First-principles data

Q: What does vdW-DF-cx give for C14 TaCr₂ (pressure: 20 GPa)?
A: The electronic DOS in a window of about ±0.4 eV centered on the Fermi energy is 0.900 states/eV per atom.

Q: What does PET-OMat-S (machine-learned potential) give for Cu₃PS₃ in R3c, rhombohedral?
A: The bulk elastic modulus is 46 GPa.

Q: What does DFT (PBE) give for Ag₄CuPdIn₂ in Pmm2, orthorhombic?
A: The elastic-constant Debye temperature TD is 195.2 K.

Task: estimate the DFT-LDA result for Ni3Si in Pm-3m.
Answer: volume per atom 10 Å³ per atom

Task: estimate the SevenNet-l3i5 (machine-learned potential) result for ScLuBiAlO6 in R3 (on the lattice of ScGaBiAlO6) (remark: without LO-TO splitting).
Answer: top zone-centre optical mode 771 1/cm

Task: estimate the MACE-MPA-0 (machine-learned potential) result for Ge₃S₂Te in I4/mmm, tetragonal (remark: without LO-TO splitting).
Answer: top zone-centre optical mode 173 1/cm

Q: What does HSE06@PBE give for AlYO3 in P3m1 (+1% biaxial strain in the (0001) plane)?
A: The calculated energy gap is 4.5 eV.

Q: What does r2SCAN meta-GGA give for MgIn₂HfO₆ in P-3m1, trigonal?
A: The lowest optical phonon frequency at Γ (imaginary shown as negative) is 66.16 1/cm, the mean electronic dielectric constant ε∞ is 4.350 and the polarization-averaged long-wavelength refractive index is 2.086.

Q: What does PET-OMat-S (machine-learned potential) give for V12AlSn3 in Pmmm (+2.25% biaxial strain in the (100) plane)?
A: The volume per atom is 15 Å³ per atom.

Q: What does r2SCAN meta-GGA give for NaBr in P6₃/mmc, hexagonal (B4-type starting model)?
A: The volume per atom is 32 Å³ per atom.
In the lab, NaBr (Fm-3m) shows a volume of 26.64 Å³/atom (diffraction).

Q: What does r2SCAN meta-GGA give for IrAl in Pnma (on the lattice of IrSi)?
A: The average nearest-neighbor distance is 2.458 Å and the mean bond length between the Al site and its 8 nearest neighbours is 2.533 Å.

Q: What does WC give for NbAs in I4₁md, tetragonal (biaxial ε∥ = +2%, (001) plane)?
A: The E(ε) − E(0) is 13.26 meV/atom and the average in-plane normal stress (+ tensile, − compressive) is 5.878 GPa.

Task: estimate the DFT (PBEsol) result for Pb₂ZnSe₂Te in Immm, orthorhombic (remark: doubtful).
Answer: electronic DOS in a window of about ±0.2 eV centered on the Fermi energy 0.101 states/eV per atom

Q: What does HSE06@PBE give for Al2SeS in Pmn21 (-0.8% uniaxial strain along [100])?
A: The calculated energy gap is 2.5 eV.

Q: What does DFT-LDA give for ordered In₀.₄Al₀.₆N in R3m, rhombohedral (biaxial ε∥ = +2%, (0001) plane)?
A: The calculated smallest direct gap is 1.113 eV.

Task: estimate the LDA (VWN) result for HfTa₂C₃ in P-3m1, trigonal (biaxial ε∥ = -3.6%, (0001) plane).
Answer: electronic DOS in a window of about ±0.2 eV centered on the Fermi energy 0.285 states/eV per atom